Simulation summary

LDA run on MgCdSSe (space group P3m1, #156), on the lattice of MgZnSSe finished: calculated band gap Eg = 1.60 eV
PBEsol run on Al5P2As3 (space group I-4m2) finished: calculated band gap Eg = 1.30 eV
PBE0 run on ScInAl4N6 (space group Cm) finished: calculated band gap Eg = 4.89 eV
PBEsol run on bismuth(III) oxide (Bi2O3) (space group Fdd2, #43), +1% biaxial strain in the (010) plane finished: calculated band gap Eg = 1.54 eV [experiment: Bi2O3 (phase not stated): band gap = 2.8 eV (n-type electrode)]
r2SCAN run on zirconium mononitride (ZrN) (space group P63/mmc, #194), -2% uniaxial strain along [1-100] finished: calculated band gap Eg = 0.00 eV [experiment: unstrained ZrN (phase not stated): band gap = 0 eV (metallic, no gap)]
PBE+D3(BJ) run on γ-gallium(II) selenide, -2% biaxial strain in the (0001) plane finished: calculated band gap Eg = 1.18 eV [experiment: unstrained GaSe (R3m): band gap = 2.0 eV]
rev-vdW-DF2 run on GaAlSe3 (space group C2/m, #12), on the lattice of GaAlS3 finished: calculated band gap Eg = 0.79 eV
PBEsol run on LiMg (space group P-6m2, #187), +0.75% biaxial strain in the (10-10) plane finished: calculated band gap Eg = 0.00 eV
PW91 run on MgZnHf2O6 (space group R3), -0.8% biaxial strain in the (0001) plane finished: calculated band gap Eg = 4.70 eV
LDA run on CoNiSi4 (space group R-3m, #166), -1.5% uniaxial strain along [0001] finished: calculated band gap Eg = 0.00 eV
PBE run on BaCu2PBr (space group I4mm, #107), +2% biaxial strain in the (001) plane finished: calculated band gap Eg = 0.30 eV
PBE run on ZrHfSe3Te, 2D sheet finished: calculated band gap Eg = 0.00 eV
PBE run on ordered W0.5Mo0.5N (space group P-3m1, #164), +3.6% biaxial strain in the (0001) plane finished: calculated band gap Eg = 0.00 eV
PBE0@PBE run on Sn2Ge2SeTe3 (space group Pm), -0.5% biaxial strain in the (001) plane finished: calculated band gap Eg = 1.21 eV
SCAN run on Sr2GaNbO6 (space group P4/mmm, #123) finished: calculated band gap Eg = 1.09 eV [experiment: Sr2GaNbO6 (I4/m): band gap = 3.8 eV (powder, diffuse reflectance)]
HSE06 run on ordered Si0.25Ge0.75 (space group P-4m2, #115) finished: calculated band gap Eg = 0.97 eV
HSEsol run on tantalum diarsenide (TaAs2) (space group C2/m, #12), +1.6% biaxial strain in the (010) plane finished: calculated band gap Eg = 0.00 eV
HSE06@PBE run on gallium(III) nitride (GaN), +1.2% biaxial strain in the (11-20) plane finished: calculated band gap Eg = 2.98 eV [experiment: unstrained GaN (hexagonal, P63mc): band gap = 3.36 eV (300 K)]
r2SCAN+rVV10 run on MgCdPb2O4 (space group I4mm, #107), +1.6% biaxial strain in the (001) plane finished: calculated band gap Eg = 0.58 eV
mBJ run on CdCoF4 (space group Cmmm) finished: calculated band gap Eg = 4.90 eV
PBEsol run on Ga3PAs2 (space group P63mc, #186), +1.6% biaxial strain in the (10-10) plane, other dimensions held finished: calculated band gap Eg = 0.46 eV
r2SCAN+rVV10 run on La2ZnTi3O10 (space group I-4m2), at 8 GPa finished: calculated band gap Eg = 2.38 eV
LAK run on HfMoTi2O8 (space group Cmmm, #65) finished: calculated band gap Eg = 0.00 eV
HSE06@PBE run on Ga2SbAsSe3Te3, sheet finished: calculated band gap Eg = 0.67 eV